Computed values

Within r2SCAN meta-GGA, InCl (Fm3̄m) is found to have an average electron effective mass of 0.27 m_e. Within DFT-LDA, ZrCuGa (P6₃/mmc) is found to have a ΔHf of -0.5 eV atom⁻¹. Within WC, B19 TiAu is found to have a magnetic moment of 0.3 μB per atom. Within BEEF-vdW, LiBaCaCuO₄ (Pmm2) (2 + 2 superlattice) (remark: doubtful: it includes the strain energy of another functional's geometry) is found to have a ΔHf of -1.9 eV atom⁻¹. When MnRh (tetragonal CuAu (L1_0) type, P4/mmm) is measured, the ordered moment is 2.3 μB (for Mn, 77 K, neutron diffraction). Within r2SCAN meta-GGA, MnRh (Pm3̄m) is found to have an electronic density of states near the Fermi level (within about 0.4 eV) of 0.803 states/eV per atom, a spin polarization near the Fermi level of 64.14 % and a largest single-site spin moment (m_max) of 3.778 μ_B. Within r2SCAN meta-GGA, MnIr₃ (P6₃/mmc) (remark: not the ground state) is found to have a D_calc of 18.70 g/cm3, an avg. NN distance rNN of 2.670 Å, a cell parameter a of 5.465 Å, a unit cell dimension c of 4.335 Å and an average bond length from Mn to its 12 closest atoms of 2.701 Å. Within r2SCAN meta-GGA, BaSr3In4As2P2 (Cm) (2 + 2 superlattice) is found to have a ΔHf of -0.9 eV atom⁻¹. Within optB88-vdW, Nb₃V₃Ru₂ (Amm2) (1 + 1 superlattice) is found to have an electronic density of states near the Fermi level (within about 0.4 eV) of 0.762 states/eV per atom. NbNi₂ (Immm) was studied in r2SCAN meta-GGA, where its ΔHf equals -0.2 eV atom⁻¹. HfTiGe₄ (Amm2) was studied in r2SCAN meta-GGA, where its electronic density of states near the Fermi level (within about 0.4 eV) equals 0.330 states/eV per atom. HfTaCr₄ (F4̄3m) was studied in r2SCAN meta-GGA, where its D_calc equals 11.13 g/cm3, its avg. NN distance rNN equals 2.603 Å, its cell parameter a equals 6.970 Å and its average bond length from Ta to its 16 closest atoms equals 2.921 Å. A two-dimensional crystal of Sb₂S₂Te was studied in TASK, where its ionization potential equals 6.0 eV. V₂Ru₃Ir₃ (R3̄m) (2 + 2 superlattice) was studied in MACE-MPA-0 (machine-learned potential), where its ΔHf equals -0.3 eV atom⁻¹. Experiment gives CaAuBi (F-43m) a volume of 26.80 Å³/atom (diffraction). CaAuBi (P6₃mc) was studied in DFT (PBEsol), where its average volume per atom equals 25 Å³ per atom. Within r2SCAN meta-GGA, TaTiRu2 (Pccm) (2 + 2 superlattice) is found to have an average bond length from Ti to its 14 closest atoms of 2.886 Å. Within PBEsol+DMFT, HfVRuNi (P4mm) is found to have a maximum dynamically screened moment of a d shell in the paramagnetic state of 0.367 μ_B, a maximum equal-time d-shell moment of 1.902 μ_B and a quasiparticle mass renormalisation of 1.319.